Calculated properties

At the DFT (r2SCAN) level, TaLuO₄ (P2₁) shows a high-frequency dielectric constant of 4.86, a lowest zone-center optical phonon frequency of 114 cm⁻¹, a maximum zone-center phonon frequency with LO-TO splitting of 837 cm⁻¹ and an average frequency of the IR-active modes of 219 cm⁻¹. In the lab, TaLuO4 (M'-type fergusonite, P2/a, P2/c) shows an electronic permittivity of 4.18 (ceramic, 300 K, infrared reflectivity fit).

According to DFT (r2SCAN), SrSiF₆ (R3̄m) has a high-frequency dielectric constant of 2.12, a lowest zone-center optical phonon frequency of -16 cm⁻¹ and a maximum zone-center phonon frequency with LO-TO splitting of 841 cm⁻¹.

At the DFT (r2SCAN) level, ordered Hf₀.₅Zr₀.₅Se₂S (Pm) shows a high-frequency dielectric constant of 9.20.

According to DFT (r2SCAN), CsPbPS4 (Pnma) has a high-frequency dielectric constant of 4.97.

At the DFT (r2SCAN) level, VNbS₄Br₄ (C2) shows a high-frequency dielectric constant of 5.97.

At the DFT (r2SCAN) level, TiSrSiO₅ (C2/c) shows a high-frequency dielectric constant of 4.13, a lowest zone-center optical phonon frequency of 71 cm⁻¹, a maximum zone-center phonon frequency with LO-TO splitting of 983 cm⁻¹ and an average frequency of the IR-active modes of 78 cm⁻¹.

According to DFT (r2SCAN), Ti₂ZrS₆ (C2/m) has a high-frequency dielectric constant of 12.25.

At the hybrid DFT (HSE06) level, WHgO₄ (C2/c) shows a high-frequency dielectric constant of 4.15, a lowest zone-center optical phonon frequency of 54 cm⁻¹ and a maximum zone-center phonon frequency with LO-TO splitting of 993 cm⁻¹.

According to DFT (r2SCAN), ordered K₀.₅NaLi₀.₅SO₄ (P3̄) has a high-frequency dielectric constant of 2.34, a wavenumber of the softest optical phonon of 87 cm⁻¹, a maximum zone-center phonon frequency with LO-TO splitting of 1253 cm⁻¹ and a Pekar factor 1/ε_∞ − 1/ε_0 of 0.299.

According to DFT (r2SCAN), demicheleite-(Br) (BiSBr) has a high-frequency dielectric constant of 7.51.

According to DFT (r2SCAN), NbNaO₃ (R3m) has a high-frequency dielectric constant of 4.79.

According to DFT (r2SCAN), LiV2O5F (Cm) has a high-frequency dielectric constant of 4.93.

According to hybrid DFT (HSE06), LuTiNbO6 (Imm2) has a high-frequency dielectric constant of 6.24, a lowest zone-center optical phonon frequency of -242 cm⁻¹ and a maximum zone-center phonon frequency with LO-TO splitting of 729 cm⁻¹.

At the DFT (r2SCAN) level, La₂O₂Te (I4/mmm) shows a high-frequency dielectric constant of 6.17, a wavenumber of the softest optical phonon of 72 cm⁻¹ and a phonon ω_max of 522 cm⁻¹.

According to DFT (r2SCAN), Zn₃PI₃ (Pm) has a high-frequency dielectric constant of 5.47.

At the DFT (r2SCAN) level, Bi₂TeS₂ (P3m1) shows a high-frequency dielectric constant of 12.81, a lowest zone-center optical phonon frequency of 35 cm⁻¹, a maximum zone-center phonon frequency with LO-TO splitting of 241 cm⁻¹ and an average frequency of the IR-active modes of 72 cm⁻¹.

At the DFT (r2SCAN) level, ZrVO₇P (C2/m) shows a high-frequency dielectric constant of 3.06, a wavenumber of the softest optical phonon of -50 cm⁻¹, a maximum zone-center phonon frequency with LO-TO splitting of 1190 cm⁻¹, a largest principal refractive index of 1.76 and a largest principal Born effective charge of Zr of 7.80 e.

At the DFT (r2SCAN) level, CsIBr₂ (R3̄m) shows a high-frequency dielectric constant of 3.53, a lowest zone-center optical phonon frequency of 40 cm⁻¹ and a maximum zone-center phonon frequency with LO-TO splitting of 210 cm⁻¹.

According to DFT (r2SCAN), Ca₄Ge₃Si₂O₁₄ (P321) has a high-frequency dielectric constant of 3.09, a wavenumber of the softest optical phonon of 51 cm⁻¹, a maximum zone-center phonon frequency with LO-TO splitting of 1058 cm⁻¹ and a Pekar factor 1/ε_∞ − 1/ε_0 of 0.271.

According to DFT (r2SCAN), SrCO3 (Ama2) has a high-frequency dielectric constant of 2.56, a lowest zone-center optical phonon frequency of 57 cm⁻¹, a maximum zone-center phonon frequency with LO-TO splitting of 1547 cm⁻¹ and an average frequency of the IR-active modes of 140 cm⁻¹.

According to DFT (r2SCAN), SbAsO₃ (P2₁/c) has a high-frequency dielectric constant of 4.09.

According to DFT (r2SCAN), CdTl₂SiTe₄ (I4̄2m) has a high-frequency dielectric constant of 10.61.

According to DFT (r2SCAN), K₂ZnSe₂O₆ (R3̄m) has a high-frequency dielectric constant of 3.11.

At the DFT (r2SCAN) level, SiB₂O₅ (C2) shows a high-frequency dielectric constant of 2.12.